First-principles data

* epsilon-Ag3Sn: GGA-PBEsol atomic volume 18.2 Å^3/atom; vs experiment: volume 18.49 Å³/atom (diffraction)
* Si3C2Sn in No. 36: r²SCAN atomic volume 14.0 Å^3/atom
* Al2InGa3Sb6 (aluminum indium gallium antimonide) in No. 157: PET-OMAD-S (machine-learned potential) atomic volume 29.7 Å^3/atom
* zinc-blende CdSe in F-43m: DFT-LDA atomic volume 27.4 Å^3/atom; vs experiment: CdSe (P63mc): volume 28.05 Å³/atom (diffraction)
* Cd5HgSe3Te3 in No. 8: PET-OMat-S+D3(BJ) (machine-learned potential) atomic volume 31.8 Å^3/atom
* Ga3AlSb4 (gallium aluminum antimonide) in No. 8: r²SCAN atomic volume 29.0 Å^3/atom
* ZrTiO4 (zirconium titanium oxide) in No. 31: r²SCAN atomic volume 18.9 Å^3/atom
* Ga5P2As3 in Imm2: MACE-MPA-0 (machine-learned potential) atomic volume 22.5 Å^3/atom
* CoAs2 (cobalt arsenide) in No. 14: PET-OMat-S (machine-learned potential) atomic volume 15.7 Å^3/atom; vs experiment: volume 15.42 Å³/atom (diffraction)
* AlBNAs in No. 187: MACE-MPA-0+D3(BJ) (machine-learned potential) (remark: doubtful: it relaxed to a cell whose proportions differ from the given one's by over 8%) atomic volume 13.6 Å^3/atom
* CoNiSi4 (cobalt nickel silicide) in No. 166: GGA-PBE atomic volume 13.0 Å^3/atom
* CoCu2 intermetallic in No. 164: MACE-MPA-0 (machine-learned potential) atomic volume 11.6 Å^3/atom
* TiSiC2 in No. 156: GGA-PBE atomic volume 11.8 Å^3/atom
* CuCl (copper chloride) in No. 138: PBE+D3(BJ) atomic volume 21.1 Å^3/atom; vs experiment: CuCl (P63mc): volume 21.25 Å³/atom (diffraction)
* RuIr intermetallic in No. 187: GGA-PBEsol atomic volume 13.7 Å^3/atom
* CoFe intermetallic in No. 65: GGA-PBEsol atomic volume 10.9 Å^3/atom; vs experiment: CoFe (Pm-3m): volume 11.66 Å³/atom (diffraction)
* Cd4TeSe3 in No. 186: GGA-PBEsol atomic volume 29.7 Å^3/atom
* Co4Cu3Ag in P-6m2: EAM (force field) atomic volume 12.3 Å^3/atom
* HfZnGa intermetallic in No. 189: GGA-PBEsol atomic volume 16.4 Å^3/atom
* SnGeSi2O8 in No. 5: r²SCAN atomic volume 15.1 Å^3/atom
* In6Al intermetallic in No. 12: r²SCAN (remark: doubtful: it relaxed to a cell whose proportions differ from the given one's by over 8%) atomic volume 25.4 Å^3/atom
* Ga8Te2Se3S3 in No. 156: PET-OMat-S+D3(BJ) (machine-learned potential) atomic volume 24.6 Å^3/atom
* ZrNBr in No. 166: PBE+D3(BJ) atomic volume 18.6 Å^3/atom; vs experiment: ZrNBr (Pmmn): volume 21.37 Å³/atom (diffraction)
* hcp Zn in P63/mmc: GGA-PBEsol atomic volume 14.0 Å^3/atom; vs experiment: volume 15.21 Å³/atom (diffraction)